Calculated properties

Task: estimate the PBE0 result for Fe2B2O5 [P-1].
Answer: formation energy -2.13 eV/atom

Q: What does r2SCAN+rVV10 give for GdAl2 [Fd-3m]?
A: The isotropic shear modulus is 70.0 GPa, the isotropic Young's modulus is 164 GPa, the isotropic Poisson's ratio is 0.171, the elastic constant C11 is 181 GPa, the elastic constant C12 is 34.4 GPa and the elastic constant C13 is 34.4 GPa.
Measurements on it find a C11 of 161 GPa and a C12 of 34.92 GPa (4 K, measured elastic constants).

Q: What does rev-vdW-DF2 give for Ti2CS MAX phase?
A: The volume is 12.3 Å³/atom.
When it is measured, the volume is 12.49 Å³/atom (diffraction).

Q: What does revTPSS give for elpasolite Cs2AgBiBr6 (remark: without LO-TO splitting)?
A: The highest zone-center phonon is 168 cm-1.
In experiments on it, the highest zone-centre phonon is 175 cm⁻¹ (single crystal, Raman spectroscopy at 532 nm).